Calculated properties

trigonal ordered Cd0.5Hg0.5S0.5Te0.5 [P3m1] by DFT (LDA) => theoretical band gap 0.00 eV
cubic Co4N [Pm-3m] by DFT (LDA) => theoretical band gap 0.00 eV
matlockite-type BaFBr by GLLB-SC => theoretical band gap 8.26 eV; vs expt.: band gap 8.3 eV (excitation spectrum threshold)
LiC [Immm], +2% biaxial strain in the (010) plane by HSE06@PBE => theoretical band gap 4.66 eV
Rb2SrPbBr6 [P21/c] by PBE0@PBE => theoretical band gap 4.07 eV
monoclinic InAlTe3 [Cm] by HSEsol => theoretical band gap 0.00 eV
monoclinic SrC2N2Se2 [C2/c], uniaxial strain ∥ [001]: -3.6% by HSE06@PBE => theoretical band gap 4.19 eV
YScN2 [Fd-3m] by SCAN => theoretical band gap 0.34 eV
rhombohedral SrSc2TiO6 [R3] by DFT (PBEsol) => theoretical band gap 3.54 eV
cubic ScMg2TaS6 [Fm-3m] by DFT (PBEsol) => theoretical band gap 0.00 eV
Ga3N2As [P3m1], -1% biaxial strain in the (0001) plane by WC => theoretical band gap 0.00 eV
tetragonal YSc2GaN4 [P4mm], cell parameters taken from YSc2InN4 by GW (G0W0 from PBEsol) => theoretical band gap 0.71 eV